Calculated properties

Task: estimate the PBEsol result for hexagonal In2Sb (No. 194).
Answer: formation enthalpy -0.01 eV/atom

Q: What does r2SCAN give for orthorhombic BaSrCa2Sn2 (No. 31)?
A: The average electron effective mass is 0.25 m₀.

Q: What does HSE06 give for rhombohedral InAl4N3As2 (No. 160)?
A: The electronic DOS in a window of about ±0.2 eV centered on the Fermi energy is 0.072 states/eV per atom.

Q: What does LDA give for cubic TiCu3 (No. 225)?
A: The volume is 12.0 Å^3/atom.

Task: estimate the TASK result for orthorhombic AlB2PAs2 (No. 44).
Answer: calculated energy band gap 1.32 eV

Q: What does r2SCAN give for tetragonal AgCuHgGeTe4 (No. 82)?
A: The calculated energy band gap is 0.00 eV.

Task: estimate the PET-OMat-S (machine-learned potential) result for rhombohedral Pb5S4Te (No. 166) (+1% biaxial strain in the (11-20) plane).
Answer: volume 29.0 Å^3/atom

Q: What does r2SCAN+D3(BJ) give for trigonal TaWSe3Te (No. 156)?
A: The volume is 22.5 Å^3/atom.

Q: What does PBEsol give for cubic MgSeO (No. 198)?
A: The compression modulus is 85 GPa.

Q: What does HSEsol give for tetragonal SrCa2Cu (No. 99) (on the lattice of SrCa2Au)?
A: The electronic DOS in a window of about ±0.2 eV centered on the Fermi energy is 0.804 states/eV per atom and the mean carrier speed at the Fermi energy is 3.720 10⁵ m/s.

Q: What does rVV10 give for rhombohedral InSbGeTe4 (No. 160) (-2% biaxial strain in the (0001) plane) (remark: without LO-TO splitting)?
A: The highest optical phonon frequency at Γ is 163 cm⁻¹.

Task: estimate the revTPSS result for cubic Ni6Cu2C (No. 225).
Answer: volume 10.1 Å^3/atom

Task: estimate the r2SCAN+rVV10 result for orthorhombic B3P2N (No. 63) (remark: doubtful: the cell and its end members may not have kept one structure).
Answer: alloy formation enthalpy from the P63/mmc parent compounds BN and BP 151.7 meV per atom

As measured, unstrained WOCl4 (I4) has a volume of 23.94 Å³/atom (diffraction).
Q: What does rVV10 give for WOCl4 (I4) (+1% biaxial strain in the (001) plane)?
A: The volume is 23.5 Å^3/atom.

Q: What does r2SCAN+D3(BJ) give for monoclinic PoCl (No. 12)?
A: The a-axis length is 13.71 angstrom, the lattice constant b is 4.247 angstrom, the lattice constant c is 10.36 angstrom, the ρ_calc is 6.560 g/cc, the average nearest-neighbour interatomic distance is 2.745 angstrom and the conventional unit cell angle β is 124.9 °.

Task: estimate the PBEsol result for PdSe2 (Pbca) (-2% uniaxial strain along [100]).
Answer: longest Pd–neighbour distance in the first coordination sphere 2.588 angstrom and strain averaged over the two transverse directions 0.811 %

Task: estimate the HSE06 result for trigonal SrLaAg2Sb2 (No. 164) (remark: without LO-TO splitting).
Answer: highest optical phonon frequency at Γ 166 cm⁻¹

Q: What does vdW-DF-cx give for monoclinic PdAuZn10 (No. 12)?
A: The electronic DOS in a window of about ±0.4 eV centered on the Fermi energy is 0.235 states/eV per atom.

Task: estimate the LDA result for orthorhombic Hf3SiC (No. 63) (remark: doubtful: it includes the strain energy of another functional's geometry).
Answer: formation enthalpy -0.85 eV/atom

Task: estimate the SevenNet-0 (machine-learned potential) result for tetragonal Ni3CuAl4 (No. 123).
Answer: softest optical mode frequency at q = 0 (negative if unstable) 56.18 cm⁻¹

Q: What does r2SCAN give for rhombohedral Au2GaSb (No. 160)?
A: The product of resistivity and electron mean free path in the ab plane is 10.45 10⁻¹⁶ Ω m² and the ρλ figure of merit for c-axis transport is 11.97 10⁻¹⁶ Ω m².

Q: What does HSEsol give for rhombohedral Al5N2P3 (No. 160)?
A: The average electron effective mass is 0.21 m₀.

Task: estimate the AM05 result for rhombohedral CsTlBa2Br6 (No. 146).
Answer: calculated energy band gap 4.42 eV

Q: What does PBE0 give for orthorhombic Al3In2As5 (No. 44)?
A: The calculated minimum direct band gap is 2.333 eV, the isotropic shear modulus μ (Hill approximation) is 38.35 GPa, the VRH Young's modulus is 97.11 GPa, the Poisson's ratio from the Hill-averaged bulk and shear moduli is 0.266, the calculated Vickers hardness (empirical relation) is 5.790 GPa and the vL (polycrystal) is 5.131 km/s.

Q: What does r2SCAN-L give for CsLi2TeBr (I4mm) (on the lattice of CsLi2TeCl)?
A: The calculated minimum direct band gap is 3.179 eV.

Q: What does r2SCAN give for rhombohedral CdAlPSe (No. 160)?
A: The formation enthalpy is -0.69 eV/atom.

Q: What does MACE-MPA-0 (machine-learned potential) give for Nb5Ru3 (P4/mmm)?
A: The volume is 16.5 Å^3/atom.

Task: estimate the PBEsol result for monoclinic Cs2Ag2ThS4 (No. 12).
Answer: εs 11.8

Task: estimate the rev-vdW-DF2 result for cubic Hf3Sn (No. 223).
Answer: volume 21.4 Å^3/atom

Task: estimate the SevenNet-l3i5 (machine-learned potential) result for tetragonal MnSnAl (No. 131).
Answer: elastic stiffness constant C44 33.02 GPa, Poisson's ratio from the Hill-averaged bulk and shear moduli 0.300, vL (polycrystal) 4.556 km/s, S-wave velocity of the polycrystalline material 2.435 km/s and θD^el 306.8 K

Task: estimate the GFN1-xTB (tight binding) result for trigonal SnGe7Si4 (No. 156) (remark: without LO-TO splitting).
Answer: highest optical phonon frequency at Γ 369 cm⁻¹

Task: estimate the BLYP result for tetragonal AgHg2GaS4 (No. 121).
Answer: volume 26.5 Å^3/atom